orthorhombic MnVP2 (space group Pmn21), uniaxial [100] strain of -3% by PBEsol -> lattice parameter a 2.980 Å, b-axis lattice constant 5.320 Å, c lattice constant 5.972 Å, ρ 5.886 g cm⁻³, mean nearest-neighbour distance 2.304 Å, distance from vanadium to the closest atom in its first coordination shell 2.297 Å
tetragonal Ga3P2As (space group I-4m2) by rSCAN -> volume 21 A^3/atom
monoclinic GeSiS2Se2 (space group C2) by PW91 -> effective mass of electrons 0.49 m_e
pyrite-type CdSe2 (space group Pa-3) by PET-MAD-S 1.6 (machine-learned potential) -> shear modulus (VRH average) 23.56 GPa, Hill-averaged Young's modulus 61.45 GPa, elastic stiffness constant C11 82.03 GPa, elastic stiffness constant C12 37.35 GPa, elastic stiffness constant C44 24.41 GPa
NbAl (space group P4/mmm) by PBE -> volume 17 A^3/atom
tetragonal FeMn3Zn4 (space group P4/mmm), (001) in-plane biaxial strain of +1% by PBEsol -> near-Fermi-level density of states (DOS, window half-width ≈ 0.2 eV) 0.625 states/eV per atom, spin polarization around the Fermi energy -37.75 %, maximum spin magnetic moment on a single atom 2.739 μB, E_strain 0.850 meV atom⁻¹, mean in-plane normal stress in the tension-positive convention 1.058 GPa
rhombohedral AgCrSe2 (space group R-3m) by revPBE -> magnetic moment per atom 0.8 μB per atom; vs measured: AgCrSe2 (hexagonal delafossite-type, polar R3m): saturation moment per atom = 0.7 μB (single crystal, in a saturating field, pulsed-field magnetization)
tetragonal Sr2ZrSnO6 (space group I4/m) by PBEsol -> ρ 5.948 g cm⁻³, mean nearest-neighbour distance 2.165 Å, lattice parameter a 5.710 Å, c lattice constant 8.240 Å, mean bond length between the Zr site and its 6 nearest neighbours 2.070 Å
hcp Cd (space group P63/mmc), at 6 GPa by PET-OMat-S (machine-learned potential) (remark: without LO-TO splitting) -> top zone-centre optical mode 164 cm-1
rhombohedral InGaPSb (space group R3m), uniaxial [0001] strain of +1.5% by SevenNet-l3i5 (machine-learned potential) -> volume 28 A^3/atom
rhombohedral Fe2Ni5 (space group R-3m) by MACE-MPA-0 (machine-learned potential) -> shear modulus (VRH average) 77.77 GPa, Hill-averaged Young's modulus 205.2 GPa, elastic stiffness constant C11 312.5 GPa, elastic stiffness constant C12 130.1 GPa, elastic stiffness constant C13 109.1 GPa, elastic stiffness constant C33 384.3 GPa
PrFe4Sb2 (space group P42/mnm) by PBE -> volume 18 A^3/atom